Calculated properties

InGaAl₅N₇ in R3m, rhombohedral was studied in HSE06 hybrid DFT, where its calculated density equals 4.417 g/cm³, its mean NN distance equals 1.902 angstrom, its lattice constant a equals 3.157 angstrom, its unit cell dimension c equals 54.53 angstrom and its mean bond length between the N site and its 4 nearest neighbours equals 1.941 angstrom.

Within r2SCAN meta-GGA, AgCu8 in P-31m (+0.5% uniaxial strain along [1-100]) is found to have a mean lateral strain ε_lat of -0.152 %.

Within HSE06 hybrid DFT, InGa₄P₂As₃ in Imm2, orthorhombic (-1.5% biaxial strain in the (001) plane) is found to have a computed minimum direct band gap of 1.526 eV, a strain-induced change in total energy of 4.106 meV per atom and an avg. in-plane stress (+ = tension) of -1.942 GPa.

C₃H₁₂AlN in R3m, rhombohedral was studied in rVV10, where its computed band gap equals 5.3 eV.

Within DFT (PBEsol), TiPt₈ in I4/mmm, tetragonal (+1% uniaxial strain along [001], other dimensions held) is found to have a density of electronic states g(E) within roughly 0.2 eV on either side of the Fermi level of 0.922 states/eV per atom, a strain-induced change in total energy of 1.640 meV per atom and an axial stress under uniaxial loading (tensile positive) of 3.584 GPa.

Within DFT-LDA, In₂AsP in P4/mmm, tetragonal (+1.5% shear strain between [001] and [110]) is found to have a density of electronic states g(E) within roughly 0.2 eV on either side of the Fermi level of 0.595 states/eV per atom.

Ba2Ca4TiO8 in I4/mmm was studied in r2SCAN meta-GGA, where its E_form equals -3.0 eV/atom.

WMoCo₆ in P6̄m2, hexagonal was studied in r2SCAN meta-GGA, where its density of electronic states g(E) within roughly 0.2 eV on either side of the Fermi level equals 0.615 states/eV per atom, its spin polarization ratio near the Fermi energy equals 17.89 % and its maximum spin magnetic moment on a single atom equals 0.801 Bohr magnetons.

strontium titanate (SrTiO₃) in R3c, rhombohedral was studied in MS-B86bl, where its average volume per atom equals 12 Å³ per atom. When SrTiO3 (Pm-3m) is measured, the volume is 11.91 Å³/atom (diffraction).

Mn2PdAu3 in Cmmm was studied in PET-OMat-S (machine-learned potential) (remark: doubtful: it relaxed to a cell whose proportions differ from the given one's by over 8%), where its E_form equals -0.1 eV/atom.

Within MACE-MPA-0 (machine-learned potential), HfSn₂SiO₈ in Pmmn, orthorhombic is found to have an average volume per atom of 11 Å³ per atom.

HfZrNi₂Ge₂ in Pmn2₁, orthorhombic was studied in DFT (PBEsol), where its E_form equals -0.8 eV/atom.

Ge2MoTe4 in C2/m was studied in GAM, where its average volume per atom equals 33 Å³ per atom.

Fe2Te in Cmcm was studied in HISS, where its computed band gap equals 0.0 eV.

FeRh₂Ga₃ in P4/mmm, tetragonal (on the lattice of FeRh2Al3) was studied in PET-OMat-S (machine-learned potential), where its c44 equals 92.20 GPa, its Poisson's ratio (Voigt–Reuss–Hill average) equals 0.311, its aggregate compressional wave velocity V_P equals 5.713 km s⁻¹, its transverse acoustic velocity v_T in polycrystalline form equals 2.990 km s⁻¹ and its Θ_D (elastic) equals 424.5 K.

sodium monouranate (Na₂UO₄) in Pbam, orthorhombic was studied in r2SCAN meta-GGA, where its lattice constant a equals 5.686 angstrom, its lattice constant b equals 9.691 angstrom, its unit cell dimension c equals 3.511 angstrom, its calculated density equals 5.975 g/cm³, its mean NN distance equals 2.117 angstrom and its distance from uranium to the closest atom in its first coordination shell equals 1.918 angstrom. As measured, Na2UO4 (Pbam) has a = 9.762, b = 5.729, c = 3.496 Å (295 K, on the paper's own axes). As measured, Na2UO4 (orthorhombic, Fmmm) has a density of 5.51 g/cm³.

Within r2SCAN meta-GGA, Al2SnGeO7 in Cm is found to have a hole effective mass m_h* harmonically averaged over directions of 2.663 m_e.

TiCrP in P6̄2m, hexagonal was studied in HSEsol, where its computed band gap equals 0.0 eV.

AgNCO in Cmcm, orthorhombic (at 6 GPa) was studied in HSE06+D3, where its computed band gap equals 2.9 eV. Experiment gives AgNCO (Cmcm) at ambient pressure an optical gap of 4.0 eV (optical).

Within DFT (PBEsol), MnFe₃ in Pmma, orthorhombic (+1.5% uniaxial strain along [100]) is found to have a lattice constant a of 3.982 angstrom, a lattice constant b of 3.948 angstrom, a unit cell dimension c of 5.512 angstrom, a calculated density of 8.526 g/cm³, a mean NN distance of 2.397 angstrom and a distance from manganese to the closest atom in its first coordination shell of 2.380 angstrom.

CsRb₃Cu₂Sn₂ in Pm, monoclinic (+1% biaxial strain in the (010) plane) was studied in DFT (PBEsol), where its longest Sn bond length in the first coordination shell equals 2.498 angstrom and its ε_zz (z normal to the (010) plane) equals -0.501 %.

Ti3Ni2Al in P4/mmm was studied in PET-OMat-S (machine-learned potential), where its shear modulus (VRH average) equals 42.91 GPa, its Young's modulus (Voigt–Reuss–Hill average) equals 115.8 GPa, its c11 equals 154.1 GPa, its c12 equals 108.4 GPa, its c13 equals 114.9 GPa and its c33 equals 173.8 GPa.

Al₅SeS₄ in Immm, orthorhombic was studied in PET-OMAD-S (machine-learned potential), where its minimum optical phonon frequency ω_min at the Γ point (imaginary modes negative) equals 84.59 cm^-1.

Within MS-PBEl, Ba₂Pt₃CuSn₄ in P4̄m2, tetragonal (at 1.5 GPa) is found to have a density of electronic states g(E) within roughly 0.2 eV on either side of the Fermi level of 0.482 states/eV per atom.

Within r2SCAN meta-GGA, V₄CoSe₈ in C2/m, monoclinic is found to have a density of electronic states g(E) within roughly 0.4 eV on either side of the Fermi level of 0.434 states/eV per atom, a spin polarization ratio near the Fermi energy of 83.49 % and a maximum spin magnetic moment on a single atom of 1.660 Bohr magnetons.

Within WC, TiNbSb in I4/mmm, tetragonal is found to have a density of electronic states g(E) within roughly 0.2 eV on either side of the Fermi level of 0.731 states/eV per atom.

Y₂CoPt₃Si₄ in P4̄m2, tetragonal was studied in SevenNet-l3i5 (machine-learned potential), where its E_form equals -1.0 eV/atom.

Within HSE06+D3, TiSn₃SSe₇ in P3m1, trigonal is found to have an average volume per atom of 25 Å³ per atom.

Within vdW-DF-C09, Ca7Bi3O2 in I4/mmm is found to have a density of electronic states g(E) within roughly 0.4 eV on either side of the Fermi level of 0.466 states/eV per atom.

GaBN₂ in P3m1, trigonal (+2% biaxial strain in the (0001) plane, other dimensions held) was studied in GW (G₀W₀@r2SCAN), where its computed minimum direct band gap equals 4.863 eV.

Within HSE06 hybrid DFT, K2In2S3Te in C2 (-1% biaxial strain in the (010) plane) is found to have a computed minimum direct band gap of 2.806 eV, a strain-induced change in total energy of 0.910 meV per atom and an avg. in-plane stress (+ = tension) of -0.424 GPa.

YLuN₂ in P3̄m1, trigonal was studied in r2SCAN meta-GGA, where its E_form equals -2.1 eV/atom.